Mg4P2BrCl (I-4, No. 82) by MACE-MPA-0 (machine-learned potential) -> average volume per atom 26.5 Å3/atom
Co5Cu3 (R-3m, No. 166), +1.5% biaxial strain parallel to (0001) by BEEF-vdW -> magnetic moment 1.03 μB per atom
Sr2MgPBi (P4/mmm, No. 123) by PET-MAD-S 1.6 (machine-learned potential) -> bulk modulus K 37 GPa
SnGe6Si (Amm2) by LDA (remark: doubtful: it includes the strain energy of another functional's geometry) -> E_form 0.04 eV/atom
CrWN2 (Cm, No. 8), -0.75% biaxial strain parallel to (001) by LDA -> magnetic moment 0.00 μB per atom
Ti2FePt (P4/mmm, No. 123) by mBEEF -> E_form -0.65 eV/atom
TiNiPt2AlGa (Pmm2, No. 25), ordered, space group Pmm2, 0% unlike pairs by HSE06 -> density of states within about 0.4 eV of the Fermi energy 0.491 states/eV per atom
BeCd3Te3S (R3m, No. 160) by HSE06 -> m_e* 0.15 m_e
Ba2AuAg3Ge4 (P-4m2, No. 115) by PBEsol -> average volume per atom 22.2 Å3/atom
YCo2Sb2 (I4/mmm, No. 139) by PBEsol -> density of states within about 0.2 eV of the Fermi energy 0.545 states/eV per atom, DOS spin polarization near E_F -19.51 %, maximum local spin moment 0.728 μ_B, magnetocrystalline anisotropy energy (MAE, easy axis positive) 0.076 meV/atom, K_u 0.646 MJ/m³, orbital magnetic moment of the most magnetic element 0.060 μ_B
LiCa2AgCl6 (R3, No. 146) by LDA -> median optical excitation energy 8.592 eV
Sn4GeS4Se6 (P3m1, No. 156), uniaxial strain ∥ [0001]: +1.2% by rev-vdW-DF2 (remark: doubtful: the gap is so narrow that the bands may be crossed or inverted) -> calculated min. direct gap 0.436 eV
SrNiIn (Pnma) by MACE-MPA-0 (machine-learned potential) -> bulk modulus K 44 GPa
Fe4Ni (I4/m) by r2SCAN -> calculated band gap 0.00 eV
CaTiCl6 (R-3, No. 148) by LDA -> C13 22.25 GPa, C33 50.13 GPa, C44 22.18 GPa, Poisson's ratio (Voigt–Reuss–Hill average) 0.283, polycrystalline longitudinal elastic wave velocity v_l 4.282 km/s, polycrystalline transverse sound velocity 2.356 km/s
Nb7Ni (R-3m, No. 166), uniaxial strain ∥ [11-20]: +1% by PET-OMat-S (machine-learned potential) -> elastic strain energy 0.438 meV/atom, stress along the uniaxial loading direction (positive for tension) 0.809 GPa
Ni4GeSi3 (P4mm, No. 99) by PBEsol -> average volume per atom 11.7 Å3/atom
NbNi4 (R-3m, No. 166) by r2SCAN -> density of states within about 0.2 eV of the Fermi energy 1.164 states/eV per atom, DOS spin polarization near E_F -58.95 %, maximum local spin moment 0.826 μ_B
NbPd3Zn2 (P4/mmm, No. 123) by LDA -> density of states within about 0.2 eV of the Fermi energy 0.400 states/eV per atom
CoNi4 (R-3m), -1.2% uniaxial strain along [0001] by PBEsol+DMFT -> long-time d-shell moment in the paramagnet (maximum over sites) 0.920 μ_B, largest unscreened (instantaneous) d-shell local moment 1.651 μ_B, mass enhancement m*/m 2.207
C4H6O2S2 (P-1, No. 2), at 6 GPa by HSE06+D3 -> a 4.805 Å, lattice parameter b 5.238 Å, c 10.03 Å, mass density 2.096 g/cm3, average nearest-neighbor distance 1.198 Å, shortest O–X distance (X in the first shell) 1.022 Å; vs expt.: C4H6O2S2 (P-1): a = 5.291, b = 5.784, c = 10.625 Å (single crystal, 153 K, single-crystal X-ray diffraction, on the paper's own axes)
Ag2CuRu2 (I4/mmm, No. 139) by LDA -> density of states within about 0.2 eV of the Fermi energy 0.730 states/eV per atom
Mn3Ge (Pm-3m, No. 221) by WC -> average volume per atom 11.8 Å3/atom
CuTi (Pm-3m, No. 221), fixed CuZr cell by PBEsol -> calculated band gap 0.00 eV
MnFe3Te4 (P-42m, No. 111) by r2SCAN -> average volume per atom 26.8 Å3/atom
CoPtAs (P4/nmm, No. 129), fixed CoNiAs cell by r2SCAN -> average nearest-neighbor distance 2.262 Å, d_avg (Pt site to first-shell neighbours) 2.325 Å
SrAg2AuGa4 (I4/mmm, No. 139), uniaxial strain ∥ [001]: +1.2% by PBEsol -> density of states within about 0.4 eV of the Fermi energy 0.383 states/eV per atom, stress along the uniaxial loading direction (positive for tension) 0.511 GPa
Y4GeBiSe2 (Imma, No. 74), -3% biaxial strain parallel to (001) by optPBE-vdW -> calculated band gap 0.00 eV
Lu2CN2O2 (P-3m1, No. 164) by MACE-MPA-0 (machine-learned potential) -> bulk modulus K 151 GPa
C20H14F4O4 (P-1, No. 2), at 1 GPa by rVV10 -> calculated band gap 2.31 eV
BiCuO2 (R-3m, No. 166) by MACE-MPA-0 (machine-learned potential) -> bulk modulus K 84 GPa
La2InO2 (I4/mmm, No. 139) by r2SCAN+SOC -> calculated band gap 0.00 eV